Calculated properties

[rev-vdW-DF2] rock-salt CaO [Fm-3m]: hole mass (harmonic mean over directions) = 0.833 m_e
[CHGNet 0.3.0 (machine-learned potential)] alpha-GeTe, +1% biaxial strain in the (11-20) plane: energy relative to the unstrained cell = 0.322 meV/atom, mean in-plane stress, positive in tension = 0.179 GPa
[LDA] wurtzite ZnSe [P6_3mc]: calculated band gap = 1.1 eV [measured: band gap = 2.8 eV (wurtzite, 300 K, direct)]
[GGA-PBEsol] wurtzite AlN (remark: without LO-TO splitting): highest zone-center phonon = 715 cm-1 [measured: AlN (F-43m): highest zone-centre phonon = 646 cm⁻¹ (film, infrared spectroscopic ellipsometry)]
[HSE06@PBE] trigonal GaBPSb [P3m1]: calculated band gap = 1.3 eV
[GGA-PBEsol] hexagonal La2O2S, at 8 GPa: lattice constant a = 3.942 Å, lattice constant c = 6.706 Å, density = 6.289 g/cm³, mean distance to the nearest neighbour = 2.475 Å, shortest distance from La to its first shell of neighbours = 2.360 Å, longest distance from La to its first shell of neighbours = 2.376 Å [measured: La2O2S (A-type rare earth oxide, P-3m1): a = 4.051, c = 6.943 Å; La2O2S (P-3m1) at ambient pressure: density = 5730 kg/m³]
[LDA] In2AlP3 [Imm2]: calculated smallest direct gap = 1.300 eV
[GGA-PBEsol] TaTiRh6 [Fm-3m]: formation energy = -0.6 eV/atom